First-principles data

| crystal | space group | system | functional | remark | result | experimental value |
|---|---|---|---|---|---|---|
| NiAs-type SnIr | - | - | r2SCAN+rVV10 | - | mean atomic volume 19.3 A^3/atom | volume 19.05 Å³/atom (diffraction) |
| ordered In₀.₈₇₅Ga₀.₁₂₅Se (01-15) surface | R3m | - | r2SCAN | may be polar | surface formation energy 0.36 J m⁻² | - |
| RaAu | Cmcm | - | r2SCAN | - | shear modulus 13 GPa; Young's modulus 34 GPa | - |
| Lu₂SeS₂ | Immm | temperature: 300 | r2SCAN+rVV10 | - | highest principal lattice thermal conductivity (LTC) at room temperature from an r2SCAN phonon BTE calculation 8.60 W/(m·K); isotopically pure average lattice thermal conductivity at room temperature (r2SCAN, BTE) 7.13 W/(m·K); r2SCAN+rVV10 four-phonon scattering fraction for heat-carrying modes at room temperature 13 %; r2SCAN BTE mean free path Λ_50 at 50% thermal conductivity accumulation at room temperature 85.5 nm; κ_L along a at room temperature (BTE, r2SCAN) 8.60 W/(m·K); lattice thermal cond. κ_latt ∥ b (T = 300 K, r2SCAN, Boltzmann eq.) 7.83 W/(m·K) | - |